revPBE+D3 run on AsSeI (P2_1/c) finished: ΔHf = -0.16 eV/atom
DFT (r2SCAN) run on half-Heusler MnIrSn finished: ΔHf = -0.34 eV/atom
rev-vdW-DF2 run on SrB6 (Pm-3m) finished: ΔHf = -0.47 eV/atom [measured: formation enthalpy = -50.4 kcal/mol (298 K)]
optB86b-vdW run on tetragonal CsPb2Br5 (I4/mcm) finished: ΔHf = -1.21 eV/atom
DFT (r2SCAN) run on RbCu2VS4 (Ama2) finished: ΔHf = -0.98 eV/atom
optB88-vdW run on Rb5Li6B11O22 (C2) finished: ΔHf = -2.54 eV/atom
vdW-DF-cx run on C15 TaV2 (Fd-3m) finished: ΔHf = -0.10 eV/atom
vdW-DF2 run on K3NaSn3Se8 (P4/nbm) finished: ΔHf = -0.81 eV/atom
vdW-DF3-opt2 run on TeI4 (I4_1/amd) finished: ΔHf = -0.09 eV/atom [measured: TeI4 (phase not stated): formation enthalpy = -41.1 kJ/mol (average from literature data)]
DFT (PBEsol) run on HoIr (Pm-3m) finished: ΔHf = -0.82 eV/atom [measured: formation enthalpy = -161 kJ/mol (298 K, high temperature calorimetry)]
hybrid DFT (HSE06) run on rock-salt BaS (Fm-3m) finished: ΔHf = -2.31 eV/atom [measured: formation enthalpy = -443.5 kJ/mol (NaCl type, 298 K)]
DFT (PBEsol) run on B33 HfPt (Cmcm) finished: ΔHf = -1.13 eV/atom [measured: formation enthalpy = -226 kJ/mol, or -1.171 eV/atom (experimental value quoted from Gachon et al.)]
PBE+D3 run on Ba3GeS5 (Pnma) finished: ΔHf = -1.71 eV/atom
BEEF-vdW, with its ensemble's spread run on V5Si3 (I4/mcm) finished: ΔHf = -0.58 eV/atom [measured: formation enthalpy = -395 kJ/mol]
r2SCAN+rVV10 run on PbHfO3 (Pbam) finished: ΔHf = -2.82 eV/atom
PBE+D3 run on orthorhombic Cr7C3 finished: ΔHf = -0.15 eV/atom [measured: formation enthalpy = -149.2 kJ/mol, or -0.1546 eV/atom (298 K, adiabatic oxygen combustion calorimetry)]